Calculated properties

Co2IrNi [P4/mmm, tetragonal] by GGA-PBEsol => volume per atom 11.4 Å³/atom
Ca2CrTaO6 [C2/m, monoclinic] by GGA-PBEsol => volume per atom 11.4 Å³/atom
W5Ag3 [Cmm2] by r²SCAN => volume per atom 16.3 Å³/atom
PbIn2Te4 [I422, tetragonal] by HSE06 => volume per atom 34.7 Å³/atom
ordered NiGe0.5Si0.5 [Pmc21, orthorhombic] by r²SCAN => volume per atom 12.6 Å³/atom
Zr4Pd3Au [Pm, monoclinic] by r²SCAN => volume per atom 19.3 Å³/atom
ordered Cs0.5Rb1.5MnSb2 [Amm2, orthorhombic] by r²SCAN => volume per atom 38.4 Å³/atom
TiMoRuIr5 [Pmm2] by PET-OMAD-S (machine-learned potential) => volume per atom 14.1 Å³/atom
ordered Sn0.375Ge0.3125Si0.3125 [P3m1, trigonal] by MACE-MPA-0 (machine-learned potential) => volume per atom 26.4 Å³/atom
NbCoNi [Cmcm, orthorhombic] by SCAN+rVV10 => volume per atom 12.6 Å³/atom
Pt3NiSe8 [R-3m, rhombohedral] by r2SCAN+D3(BJ) => volume per atom 21.7 Å³/atom
C7H6N4S3 [P-1] by rVV10 (remark: doubtful: the cell isn't fully relaxed) => volume per atom 11.8 Å³/atom; vs lab value: volume 12.04 Å³/atom (100 K, diffraction)
InTaP2O8 [C2/m, monoclinic] by r²SCAN => volume per atom 15.7 Å³/atom
purple plague (AuAl2) [Fm-3m, cubic] by r²SCAN => volume per atom 18.0 Å³/atom; vs lab value: volume 18.00 Å³/atom (diffraction)
MgTi3Co4 [R-3m, rhombohedral] by GGA-PBEsol => volume per atom 12.7 Å³/atom
La5SbBi4 [I4/m, tetragonal] by vdW-DF3-opt1 => volume per atom 35.2 Å³/atom
LaFeIrGa2 [I-4m2, tetragonal] by GGA-PBEsol => volume per atom 17.9 Å³/atom
YCu4Al2 [I4/mmm, tetragonal], (001) plane strained biaxially by -2.4% by r²SCAN => volume per atom 14.2 Å³/atom
LaAg3Al2 [P6/mmm, hexagonal] by vdW-DF-cx => volume per atom 20.1 Å³/atom; vs lab value: volume 20.21 Å³/atom (diffraction)
Hf2ZrTaS8 [P3m1], at 8 GPa by optPBE-vdW => volume per atom 19.3 Å³/atom
Sr3SnS [Pm-3m, cubic] by PBEsol+SOC => volume per atom 34.8 Å³/atom
V2IrNi2Si4 [P3m1], -2% uniaxial strain along [0001] by SevenNet-l3i5 (machine-learned potential) => volume per atom 14.2 Å³/atom
TaSb2PO10 [Fmmm, orthorhombic], at a pressure of 8 GPa by PET-OMat-S (machine-learned potential) => volume per atom 11.1 Å³/atom
Ti4Co [Ibam, orthorhombic] by GGA-PBEsol => volume per atom 15.3 Å³/atom
LiAlO2 [I-42d, tetragonal], I-42d-ordered by GGA-PBEsol => volume per atom 10.1 Å³/atom; vs lab value: LiAlO2 (P41212): volume 10.52 Å³/atom (diffraction)
C40 TaSi2 [P6422], -1% uniaxial strain along [11-20] by GGA-PBEsol => volume per atom 14.3 Å³/atom; vs lab value: unstrained TaSi2 (P6422): volume 14.47 Å³/atom (diffraction)
zinc-blende HgSe by r²SCAN => volume per atom 29.7 Å³/atom; vs lab value: volume 28.15 Å³/atom (diffraction)
SrPbMo2O8 [I-4, tetragonal], -0.8% [001] uniaxial strain by MACE-MPA-0 (machine-learned potential) => volume per atom 15.5 Å³/atom
Ti2CoAg [I4/mmm, tetragonal] by PET-OMat-S (machine-learned potential) => volume per atom 15.4 Å³/atom
Nb3HfO8 [Pmmm, orthorhombic], +1% [100] uniaxial strain by PET-OMAD-S (machine-learned potential) => volume per atom 11.9 Å³/atom
NiAs-type VS [P63/mmc, hexagonal] by GGA-PBEsol => volume per atom 12.8 Å³/atom; vs lab value: volume 14.21 Å³/atom (diffraction)
Zr4PSe5 [C2/m, monoclinic], (001) plane strained biaxially by +0.8% by HSE06 => volume per atom 23.2 Å³/atom